DFT results

1. (110)-oriented tetragonal Ru2CoCuAl4 surface (space group P4mm), thickness t = 6.3 Å: PBEsol net magnetic moment μ 0.02 μ_B/atom
2. (0001)-oriented rhombohedral iron surface (space group R-3m), thickness t = 19.3 Å: AM05 electronic DOS in a window of about ±0.2 eV centered on the Fermi energy 1.305 states/eV per atom
3. (100)-oriented tetragonal LuCo2Ge2 surface (space group I4/mmm), thickness t = 3.9 Å: PBEsol electronic DOS in a window of about ±0.2 eV centered on the Fermi energy 0.995 states/eV per atom
4. Pt3In (space group P63/mmc): r2SCAN+rVV10 electronic DOS in a window of about ±0.2 eV centered on the Fermi energy 0.806 states/eV per atom
5. AuAg2In (space group P4/mmm): r2SCAN+D3(BJ) electronic DOS in a window of about ±0.4 eV centered on the Fermi energy 0.309 states/eV per atom
6. WMoSTe3 (space group Cm): HISS calculated widest band gap in the vicinity of the Fermi level 0.562 eV, calculated highest occupied to lowest unoccupied eigenvalue gap 0.562 eV
7. rock-salt GaTe (space group Fm-3m), Ge substituting for Ga, 1 in 27: HSE06 (remark: doubtful) electronic DOS in a window of about ±0.4 eV centered on the Fermi energy 0.430 states/eV per atom
8. tetragonal Ag3Al5 (space group P-4m2), Pd-for-Ag substitution (Pd(Ag)) (next to 4 Ag and 8 Al), 1 of 12 replaced: PET-OMat-S (machine-learned potential) energy of substitution -1.42 eV
9. (100)-oriented orthorhombic Y3Ir surface (space group Pnma), thickness t = 3.6 Å: r2SCAN+SOC electronic DOS in a window of about ±0.2 eV centered on the Fermi energy 1.354 states/eV per atom
10. (100)-oriented tetragonal CsRbCaCl4 surface (space group I4mm), thickness t = 10.6 Å: HSE06 calculated direct band gap 6.059 eV
11. (11-20)-oriented trigonal Hf2TaC2N surface (space group P3m1), thickness t = 6.4 Å: HSE12s electronic DOS in a window of about ±0.2 eV centered on the Fermi energy 0.358 states/eV per atom
12. monoclinic Pb3Sn2S3Te2 (space group Cm), P-for-S substitution (P(S)) (next to 5 Pb and 1 Sn), 1 of 9 replaced: r2SCAN unit-cell parameter a 14.21 angstrom, b lattice parameter 4.321 angstrom, cell parameter along the c axis 10.86 angstrom, mean dopant–neighbour distance over the 6 closest atoms 2.914 angstrom, change in average atomic volume -2.196 %
13. ScGe2 (space group Cmcm), (100) surface, 7.7 Å film: HISS (remark: doubtful: it includes the strain energy of another functional's geometry) γ_surf 1.46 J/m2
14. Cu7Al3 (space group C2/m), (110) surface, 10.7 Å film: EAM (force field) γ_surf 1.60 J/m2
15. (110)-oriented tetragonal BaMg3La2 surface (space group P4/mmm), thickness t = 11.3 Å: PBEsol electronic DOS in a window of about ±0.2 eV centered on the Fermi energy 1.169 states/eV per atom
16. (10-10)-oriented trigonal TiMo2 surface (space group P-3m1), thickness t = 7.6 Å: r2SCAN average distance from each atom to its closest neighbor 2.505 angstrom, extent of the slab's atomic coordinates along the surface normal 5.936 angstrom, min. internuclear distance 2.426 angstrom
17. trirutile zinc tantalate, Ru-for-Ta substitution (Ru(Ta)), 1 of 8 replaced: OFR2 net spin magnetic moment per cell 3.002 μB, largest local magnetic moment (spin contribution) 1.889 μB
18. monoclinic magnesium tantalate (space group C2/m): PBEsol ε∞ (isotropic average) 4.185, n_avg (long-wavelength limit, mean over directions) 2.046; vs experimental value: MgTa2O6 (P42/mnm): refractive index = 2.07 (in the basal plane, direct focusing in a polarizing microscope)
19. rhombohedral CoPtNiSi3 (space group R3m): PET-OMat-S (machine-learned potential) minimum optical phonon frequency ω_min at the Γ point (imaginary modes negative) 90.85 cm-1
20. two-layer pseudowollastonite (calcium metasilicate) (space group C2/c), Sn-for-Si substitution (Sn(Si)) (site 1 of 2), 1 of 6 replaced: HSE06 calculated widest band gap in the vicinity of the Fermi level 5.156 eV, calculated highest occupied to lowest unoccupied eigenvalue gap 5.156 eV
21. InAl3P3As (space group C2), neutral Al vacancy (next to 1 As and 3 P), 48-atom cell: AK13 calculated widest band gap in the vicinity of the Fermi level 0.894 eV, calculated highest occupied to lowest unoccupied eigenvalue gap 0.894 eV
22. (11-20)-oriented rhombohedral Au4In2Sb surface (space group R-3m), thickness t = 7.2 Å: PBEsol E_vac − EF 4.44 eV
23. (010)-oriented monoclinic NiAgCu2Al6 surface (space group Cm), thickness t = 8.2 Å: HSE06 E_vac − EF 4.67 eV
24. (11-20)-oriented rhombohedral copper chromium disulfide surface (space group R3m), thickness t = 5.2 Å: r2SCAN net magnetic moment μ 0.75 μ_B/atom